{"formula": "Hf4NbN5", "sg": "R-3m", "xc": "PET-OMAD-S (machine-learned potential)", "atomic volume [Å3/atom]": 11.2}
{"formula": "I1 Na1 Si1 Sr2", "sg": "#99", "case": "+2.25% shear deformation between [100] and [001]", "xc": "GGA-PBEsol", "strain energy [meV atom⁻¹]": 0.126, "shear stress [GPa]": 0.045}
{"formula": "RuIrO4", "sg": "Cmmm", "case": "-2.25% biaxial strain in the (100) plane", "xc": "r²SCAN", "remark": "doubtful", "strain energy [meV atom⁻¹]": 25.36}
{"formula": "Au2 Bi1 In1 Sb2", "sg": "#160", "xc": "revPBE", "DOS near EF (about ±0.2 eV) [states/eV per atom]": 0.448}
{"formula": "Cu2 Sc1 Ti1", "sg": "#25", "xc": "GGA-PBEsol", "DOS near EF (about ±0.2 eV) [states/eV per atom]": 0.863, "mean Fermi velocity ⟨vF⟩ [10⁵ m/s]": 2.032, "spin polarisation in the vicinity of the Fermi level [%]": 24.66, "largest atomic spin magnetic moment [μB]": 0.245}
{"formula": "θ-Ni2Si", "xc": "LDA", "unit-cell edge length a [Å]": 3.841, "lattice constant c [Å]": 4.874, "density [g cm⁻³]": 7.757, "average nearest-neighbor distance ⟨dNN⟩ [Å]": 2.291, "experiment": "a = 3.805, c = 4.89 Å (θ (Ni2In type)), density = 7.88 g/cm³ (θ, hexagonal, X-ray)"}
{"formula": "B4 Co1 Fe3", "sg": "#20", "xc": "GGA-PBEsol", "E_f [eV/atom]": -0.44}
{"formula": "S1 Se1 Sn4 Te2", "sg": "#6", "case": "+1.6% (001) biaxial strain, out-of-plane dimension fixed", "xc": "r²SCAN", "strain energy [meV atom⁻¹]": 2.722, "mean in-plane stress σ∥ (positive = tensile) [GPa]": 0.875}
{"formula": "hexagonal Gd2O3", "sg": "#164", "case": "+0.5% (0001) biaxial strain", "xc": "SevenNet-l3i5 (machine-learned potential)", "atomic volume [Å3/atom]": 14.6, "experiment": "unstrained Gd2O3 (Ia-3): volume = 15.70 Å³/atom (diffraction)"}
{"formula": "L10 NiCu", "sg": "#123", "xc": "r²SCAN", "mean Fermi velocity ⟨vF⟩ [10⁵ m/s]": 3.218}
{"formula": "Ag1 K1 O4 Sc2", "sg": "#12", "case": "uniaxial strain ∥ [100]: +3%", "xc": "GGA-PBEsol", "strain energy [meV atom⁻¹]": 0.761, "uniaxial stress (+ tensile, − compressive) [GPa]": 0.840}
{"formula": "Ge2 S5 Sb1 Sc1", "case": "2D form", "xc": "RPBE", "remark": "doubtful", "CBM depth below vacuum [eV]": 5.40}
{"formula": "wurtzite HgS", "xc": "GGA-PBE", "lowest zone-center optical phonon frequency (negative if imaginary) [cm-1]": 25.44}
{"formula": "8H-SiC", "sg": "#186", "case": "uniaxial strain ∥ [0001]: -4.5%", "xc": "r²SCAN", "unit-cell edge length a [Å]": 3.093, "lattice constant c [Å]": 19.23, "density [g cm⁻³]": 3.343, "average nearest-neighbor distance ⟨dNN⟩ [Å]": 1.834, "smallest first-neighbour distance of carbon [Å]": 1.832, "longest center-to-vertex distance in the C coordination polyhedron [Å]": 1.877, "experiment": "unstrained SiC (8H1 (ccch stacking), P63mc): a = 3.079, c = 20.147 Å; unstrained SiC (α, P63mc): density = 3.2 g/cm³ (ceramic, sintered)"}
{"formula": "Mg1 O6 Sn2 Zn1", "sg": "#146", "xc": "r²SCAN", "average electron effective mass [mₑ]": 0.27}
{"formula": "Si2 Ta1 Ti1", "sg": "#65", "xc": "PET-MAD-S 1.6 (machine-learned potential)", "remark": "without LO-TO splitting", "highest optical phonon frequency at Γ [cm-1]": 389}